wolframite-type O₄ScTa by GW (G₀W₀@r²SCAN) -> computed band gap 6.35 eV
Na2Sr7Al6F34 (C2/m) by DFT-HSE06 -> computed band gap 9.53 eV
CoGeMn (Ima2) by DFT-r2SCAN -> computed band gap 0.00 eV
BaFe2(PO4)2 (P1) by GW (G₀W₀@HSE06) -> computed band gap 4.79 eV [measured: BaFe2(PO4)2 (R-3): optical gap = 1.5 eV (optical spectroscopy)]